Calculated properties

In4AlP4As in I-4m2 by HSE06 => computed lowest direct band-gap energy E_dir 1.530 eV
cubic KCdF3 in Pm-3m by PBEsol => computed lowest direct band-gap energy E_dir 4.759 eV
C14H18Br2N2Pd in P-1, #2, pressure: 2 GPa by HSE06+D3(BJ) => computed lowest direct band-gap energy E_dir 3.833 eV
monoclinic Ag2CO3, [100] axis strained uniaxially by -1.5% by DD-r2SCANH => computed lowest direct band-gap energy E_dir 3.288 eV
C18H18Br2N2O2 in P-1, #2, pressure: 2 GPa by evGW@r2SCAN => computed lowest direct band-gap energy E_dir 5.976 eV
zircon VLuO4, (001)-plane biaxial strain: +3%, cell clamped out of plane by HSE06 => computed lowest direct band-gap energy E_dir 4.565 eV, hole eff. mass (directional harmonic avg.) 4.216 m₀, strain energy 19.40 meV/atom, average in-plane normal stress (+ tensile, − compressive) 7.457 GPa [lab value: unstrained VLuO4 (I41/amd): band gap = 3.87 eV (luminescence excitation spectra)]
NbHfSrNaO6 in F-43m, #216 by HSE06@PBE => computed lowest direct band-gap energy E_dir 4.417 eV
SrCsH3 in Pm-3m, #221, +2% [001] uniaxial strain, lateral dimensions fixed by r2SCAN => computed lowest direct band-gap energy E_dir 3.276 eV
FeMg2H6 in Fm-3m, #225, applied [110]–[001] shear of +2.25% by PBEsol => computed lowest direct band-gap energy E_dir 1.770 eV
ZrBaO3 in I4/mcm, #140, applied [100]–[001] shear of +6.75% by GW (G0W0 from r2SCAN) => computed lowest direct band-gap energy E_dir 4.701 eV, median optical transition energy 10.01 eV [lab value: unstrained ZrBaO3 (cubic perovskite, Pm-3m): smallest direct gap = 5.3 eV (Γ-Γ)]
TiSn2Ge3Se12 in P1, #1, using the Sn2SiGe3Se12 cell parameters by TPSSh => computed lowest direct band-gap energy E_dir 1.683 eV
POCl3 in Pmn2_1, #31, pressure: 3 GPa by B3LYP => computed lowest direct band-gap energy E_dir 6.751 eV, median optical transition energy 12.39 eV
B4P2BiSb in P3m1 by HLE17 (remark: doubtful: the gap is so narrow that the bands may be crossed or inverted) => computed lowest direct band-gap energy E_dir 0.140 eV
Ga4In2Te5Se in Cm, #8, (010)-plane biaxial strain: +3% by LDA => computed lowest direct band-gap energy E_dir 0.759 eV
CdMgSe2 in Amm2, #38, using the MgCdTe2 cell parameters by r2SCAN+D3(BJ) => computed lowest direct band-gap energy E_dir 1.472 eV
antifluorite Mg2Ge in Fm-3m by LAK => computed lowest direct band-gap energy E_dir 2.018 eV [lab value: smallest direct gap = 1.64 eV (antifluorite, E0 transition at k = 0, tentative assignment, electroreflectance)]
TaNbI6Br2 in C2, -1.5% uniaxial strain along [010] by LDA (remark: doubtful: the gap is so narrow that the bands may be crossed or inverted) => computed lowest direct band-gap energy E_dir 0.094 eV
Li2GeBr4 in I4/mmm, #139 by rev-vdW-DF2 => computed lowest direct band-gap energy E_dir 1.258 eV
GeO in P63mc by rev-vdW-DF2 => computed lowest direct band-gap energy E_dir 2.013 eV
YLa7O12 in Pm, #6, (001)-plane biaxial strain: +1.6% by SG4 => computed lowest direct band-gap energy E_dir 2.763 eV
Si3GeC2 in Cmc2_1, #36, +1% [100] uniaxial strain, lateral dimensions fixed by HSEsol => computed lowest direct band-gap energy E_dir 2.133 eV
ScO2 in C2/m, +2.4% biaxial strain in the (001) plane by HSE06 => computed lowest direct band-gap energy E_dir 5.426 eV, average in-plane normal stress (+ tensile, − compressive) 6.817 GPa
Ta2CdO6 in P4_2/mnm, #136 by HSE06 => computed lowest direct band-gap energy E_dir 4.190 eV
MgSrS2 in Pmmn, #59 by HSEsol => computed lowest direct band-gap energy E_dir 3.232 eV